Simulation summary

At the r2SCAN level, monoclinic B2KO6V (Cm, #8) shows a V/N of 13 Å³ per atom.
At the r2SCAN+U level, monoclinic NaO6UW (P2_1, #4) shows a V/N of 14 Å³ per atom.
According to r2SCAN+U+rVV10, monoclinic AgF14K2V2 (P2_1, #4) has a V/N of 14 Å³ per atom.
At the r2SCAN level, tetragonal BCo2 (I4/mcm, #140) shows a V/N of 9 Å³ per atom. Measurements on BCo2 (I4/mcm) find a volume of 8.85 Å³/atom (diffraction).
According to r2SCAN, tetragonal In3Li3Ni2 (I-42d, #122) has a V/N of 15 Å³ per atom.
At the LDA level, K3Hg2Bi3 (Cmcm) shows a V/N of 32 Å³ per atom.
At the HSE06 level, RbCoCl3 (Pm-3m) shows a V/N of 24 Å³ per atom.
At the PBE level, cubic Ni3Te4 (Fd-3m, #227) shows a V/N of 22 Å³ per atom.
At the PBE level, delafossite AgCrO2 (R-3m, #166) shows a V/N of 12 Å³ per atom. In the lab, AgCrO2 (R-3m) shows a volume of 11.90 Å³/atom (diffraction).
At the r2SCAN+U level, rhombohedral O3ScW (R3c, #161) shows a V/N of 12 Å³ per atom.
At the r2SCAN level, cubic AgAr2BiF6 (Fm-3m, #225) shows a V/N of 17 Å³ per atom.
According to PBE, orthorhombic HfSiTa (Pnma, #62) has a V/N of 18 Å³ per atom.
At the r2SCAN level, monoclinic C2TaU2 (C2/m, #12) (no spin) shows a V/N of 14 Å³ per atom.
At the r2SCAN level, Rb2PtO2 (Immm) (no spin) shows a V/N of 19 Å³ per atom.
At the r2SCAN+D4 level, monoclinic Sb2Te3 (C2/m, #12) shows a V/N of 34 Å³ per atom. Experimentally, Sb2Te3 (R-3m) has a volume of 31.97 Å³/atom (302 K, diffraction).
At the r2SCAN level, CrN2 (Fd-3m) (no spin) shows a V/N of 20 Å³ per atom.